We ran PBE0 on pyrochlore Re$_2$Cd$_2$O$_7$ and found that its total magnetic moment per atom is 0.4 Bohr magnetons per atom. We ran revTPSS on MnPb$_2$O$_4$ (space group P$\bar{4}$2$_1$c, #114) (remark: in its own antiferromagnetic order) and found that its total magnetic moment per atom is 0.0 Bohr magnetons per atom. When D03 triiron aluminide is calculated with LAK, the total magnetic moment per atom is 2.0 Bohr magnetons per atom. As measured, it has a saturation moment per atom of 1.3 μB. When Ga$_2$EuSe$_4$ (space group Fddd, #70) is calculated with vdW-DF-cx, the total magnetic moment per atom is 0.0 Bohr magnetons per atom. When GdNO$_5$H$_2$ (space group P2$_1$, #4) is calculated with vdW-DF-cx (remark: in its own antiferromagnetic order), the total magnetic moment per atom is 0.0 Bohr magnetons per atom. We ran r2SCAN+rVV10 on chromium germanium carbide MAX phase and found that its total magnetic moment per atom is 0.1 Bohr magnetons per atom. When Mo$_3$Fe$_2$O$_8$ (space group P6$_3$mc, #186) is calculated with vdW-DF-cx (remark: in its own antiferromagnetic order), the total magnetic moment per atom is 0.0 Bohr magnetons per atom. We ran LAK on orthoferrite samarium ferrite (space group Pnma, #62) (remark: in its own antiferromagnetic order; 4f moments left out) and found that its total magnetic moment per atom is 0.0 Bohr magnetons per atom. When SmFeO3 (Pnma) is measured, the saturation moment per atom is 0.0082 μB (orthoferrite, in a saturating field, weak ferromagnetic moment of canted antiferromagnet). When Magnéli phase V5O9 (space group P-1) is calculated with vdW-DF2, the total magnetic moment per atom is 0.5 Bohr magnetons per atom. When rhombohedral copper(I) ferrite is calculated with r2SCANh (remark: in its own antiferromagnetic order), the total magnetic moment per atom is 0.0 Bohr magnetons per atom. In the lab, CuFeO2 (R-3m) shows a saturation moment per atom of 1.25 μB (delafossite, rhombohedral, powder, in a saturating field, 8 K, pulsed-field magnetization). We ran vdW-DF-cx on EuVO$_4$ (europium vanadate) (space group I4$_1$/amd, #141) and found that its total magnetic moment per atom is 1.0 Bohr magnetons per atom. We ran MS2 on fcc iridium and found that its total magnetic moment per atom is 0.0 Bohr magnetons per atom. When MgCu2-type V$_2$Zr is calculated with MS2 (remark: in its own antiferromagnetic order), the total magnetic moment per atom is 0.0 Bohr magnetons per atom. We ran rev-vdW-DF2 on La3S4 (space group I-43d) and found that its total magnetic moment per atom is 0.0 Bohr magnetons per atom. When CoB (cobalt monoboride) (space group Pnma, #62) is calculated with optB88-vdW, the total magnetic moment per atom is 0.0 Bohr magnetons per atom. We ran vdW-DF2 on AlB2-type uranium diboride and found that its total magnetic moment per atom is 0.4 Bohr magnetons per atom.